crystal & space group & case & functional & calculated VBM–CBM gap [eV] & experiment \\
\hline
Pt3In2Cu & P-3m1 & - & OFR2 & 0.00 & - \\
CdMg$_3$Te$_4$ & No. 215 & - & r²SCAN-L & 2.27 & CdMg3Te4 (alloy, F-43m): band gap 2.8 eV (film) \\
InGaN2 & R3m & +2% biaxial strain in the (0001) plane & optB86b-vdW & 0.17 & In0.5Ga0.5N (alloy, wurtzite, P63mc): band gap 1.75 eV (film, 295 K, optical absorption) \\
Al$_3$RhIr$_2$ & No. 65 & - & SCAN+rVV10 & 0.00 & - \\
Ag$_2$ICl & No. 123 & - & DD-r²SCANH & 2.30 & - \\
Al$_3$GaSbAs$_3$ & No. 160 & - & mBJ & 1.13 & - \\
Al$_2$SrP$_2$ & No. 194 & - & HSE06 & 0.68 & - \\
Al4NP3 & P3m1 & - & vdW-DF3-opt2 & 0.41 & - \\